Calculated properties

β-LiAl in Fd-3m was studied in SCAN, where its average volume per atom equals 16 Å3/atom.
Within DFT (PBE), TiMo in Cmmm (at 12 GPa) is found to have an average volume per atom of 15 Å3/atom.
Within MACE-MPA-0 (machine-learned potential), ordered PbZr0.5Ti0.5O3 in P4/mmm (at 5 GPa) is found to have an average volume per atom of 13 Å3/atom.
PbGe in F-43m was studied in vdW-DF-cx, where its average volume per atom equals 33 Å3/atom.
Within DFT (PBEsol), ordered Si0.5Ge0.5 in Cm is found to have an average volume per atom of 21 Å3/atom.
Ni in Im-3m was studied in DFT (PBEsol), where its average volume per atom equals 10 Å3/atom. Measurements on Ni (Fm-3m) find a volume of 10.94 Å³/atom (diffraction).
ordered TlGaS0.5Se1.5 in P3m1 (at 1.5 GPa) was studied in DFT-LDA, where its average volume per atom equals 25 Å3/atom.
Within DFT (PBE), InGa6AlN8 in P-42m (+1.2% biaxial strain in the (001) plane) is found to have an average volume per atom of 12 Å3/atom.
CaCdO2 in P4/mmm was studied in rVV10, where its average volume per atom equals 14 Å3/atom.
Within PET-OMat-S (machine-learned potential), SrVN2 in P21/c is found to have an average volume per atom of 15 Å3/atom.
InB2N3 in Cmc2_1 (+1.5% biaxial strain in the (100) plane) was studied in DFT (PBEsol), where its average volume per atom equals 8 Å3/atom.
HfSi2N4 in I-42d was studied in GFN1-xTB (tight binding) (remark: doubtful: it relaxed to a cell whose proportions differ from the given one's by over 8%), where its average volume per atom equals 12 Å3/atom.
B2 MgLu was studied in r2SCAN meta-GGA, where its average volume per atom equals 26 Å3/atom. When it is measured, the volume is 25.33 Å³/atom (diffraction).
Within DFT (PBEsol), PbLaFeTiO6 in F-43m (remark: doubtful) is found to have an average volume per atom of 11 Å3/atom.
Sc6BSnSi in P-6 was studied in BLYP, where its average volume per atom equals 21 Å3/atom.
Within r2SCAN meta-GGA, CoNiTe2 in P-3m1 (at 20 GPa) is found to have an average volume per atom of 16 Å3/atom.
Within CHGNet 0.3.0 (machine-learned potential), half-Heusler NiMnSb in F-43m (+2.4% uniaxial strain along [001]) is found to have an average volume per atom of 17 Å3/atom. In experiments on unstrained NiMnSb (F-43m), the volume is 17.23 Å³/atom (diffraction).
TaW3Mo3 in Cm was studied in SevenNet-0 (machine-learned potential), where its average volume per atom equals 16 Å3/atom.
Within PET-OMat-S (machine-learned potential), NiPdRh4S8 in F-43m (+2.4% biaxial strain in the (001) plane) is found to have an average volume per atom of 17 Å3/atom.
Within PBE+U, Ca2InVO5 in Ima2 is found to have an average volume per atom of 14 Å3/atom.
Within MACE-MPA-0 (machine-learned potential), PdCo3 in Cmmm is found to have an average volume per atom of 12 Å3/atom.
Ge2C3 in R3m (-0.75% biaxial strain in the (0001) plane) was studied in r²SCAN+rVV10, where its average volume per atom equals 11 Å3/atom.
Within DFT (PBEsol), ZnSnN2 in Pmn2_1 is found to have an average volume per atom of 13 Å3/atom.
InGaZnO4 in R3m was studied in DFT-LDA, where its average volume per atom equals 11 Å3/atom.
ScGe2SbTe5 in P3m1 (+1% uniaxial strain along [1-100]) was studied in rev-vdW-DF2, where its average volume per atom equals 29 Å3/atom.
MnFeCo2Ni4 in Pmm2 (-1% uniaxial strain along [100]) was studied in DFT (PBE), where its average volume per atom equals 11 Å3/atom.
Within PET-OMat-S (machine-learned potential), NiAg3In8 in C2 (-1% uniaxial strain along [001]) is found to have an average volume per atom of 22 Å3/atom.
GaAlN2 in P3m1 was studied in r2SCAN meta-GGA, where its average volume per atom equals 11 Å3/atom.
ordered ZnS0.5Se0.5 in R3m (+0.75% uniaxial strain along [1-100]) was studied in Stillinger-Weber (force field), where its average volume per atom equals 21 Å3/atom.
Within DFT (PBE), Si clathrate VIII (+3.6% uniaxial strain along [001]) is found to have an average volume per atom of 23 Å3/atom. As measured, unstrained Si (Fd-3m) has a volume of 20.02 Å³/atom (298 K, diffraction).
Within PET-MAD-S 1.6+D3(BJ) (machine-learned potential), NbMo2ReS8 in Imm2 (+0.75% biaxial strain in the (010) plane) is found to have an average volume per atom of 18 Å3/atom.
Within r2SCAN meta-GGA, Cs2AuPI6 in P4/mmm is found to have an average volume per atom of 39 Å3/atom.